First-principles data

DFT (PBE) predicts that Mg2TlIn (space group F-43m) has an average volume per atom of 26 Å3/atom.
DFT (PBE) gives CoCuAl2 (space group P4/mmm) an average volume per atom of 13 Å3/atom.
PBE+D3(BJ) gives ordered W0.5Mo0.5SSe (space group P-6m2) (+1% biaxial strain in (0001), no Poisson relaxation) a mean distance to the closest neighbouring atom of 2.474 Å, a min. S–1NN distance of 2.428 Å and a longest S bond length in the first coordination shell of 2.428 Å.
SevenNet-0 (machine-learned potential) gives KMgLuH6 (space group P3m1) (remark: doubtful: it relaxed to a cell whose proportions differ from the given one's by over 8%) an average volume per atom of 11 Å3/atom.
DFT (PBEsol) gives CdSe (space group Fm-3m) (remark: doubtful) a D(E) averaged from about 0.2 eV below to about 0.2 eV above E_F of 0.197 states/eV per atom.
SevenNet-0 (machine-learned potential) predicts that HfMoCN (space group R3m) (remark: without LO-TO splitting) has a maximum zone-center phonon frequency (no LO-TO splitting) of 529 cm-1.
DFT (PBE) predicts that ScVZn2 (space group P4/mmm) (using the ScVCu2 cell parameters) has a D(E) averaged from about 0.2 eV below to about 0.2 eV above E_F of 0.868 states/eV per atom and a ⟨v_F⟩ of 1.666 10⁵ m/s.
DFT (r2SCAN) predicts that an ultrathin sheet of SnSe2 (uniaxial ΔL/L_0 = +2.4% along the in-plane direction orthogonal to a shortest lattice vector) has an ionization potential of 6.4 eV.
DFT (r2SCAN) gives TiIr4Al (space group F-43m) a D(E) averaged from about 0.2 eV below to about 0.2 eV above E_F of 0.767 states/eV per atom.
DFT (PBE) gives Fe3GaBi (space group R-3m) a formation enthalpy of 0.1 eV/atom.
DFT (PBE) predicts that cubic Sc2O3 has a calculated smallest direct gap of 3.832 eV. Measurements on it find a band gap of 6.0 eV (approximate).
r²SCAN+rVV10 gives HfGeO4 (space group P-4m2) (remark: doubtful) an orientationally averaged effective hole mass (harmonic average) of 1.569 m0.
DFT (r2SCAN) gives CoAuNi2Ge4 (space group Pm) (remark: doubtful: it includes the strain energy of another functional's geometry) a formation enthalpy of -0.1 eV/atom.
DFT (LDA) predicts that Mg5In (space group P-62m) (uniaxial strain ∥ [0001]: +0.75%) has a strain-induced change in total energy of 0.216 meV per atom and a uniaxial tensile stress (negative in compression) of 0.283 GPa.
DFT (PBE) predicts that an ultrathin sheet of CrOBr has a largest on-site spin moment of 2.877 Bohr magnetons.
DFT (PBEsol) predicts that β-Ge3N4 (space group P63/m) (-1.2% biaxial strain in the (0001) plane) (remark: without LO-TO splitting) has a maximum zone-center phonon frequency (no LO-TO splitting) of 908 cm-1. When unstrained Ge3N4 (Fd-3m) is measured, the highest zone-centre phonon is 856 cm⁻¹ (powder, Raman spectroscopy).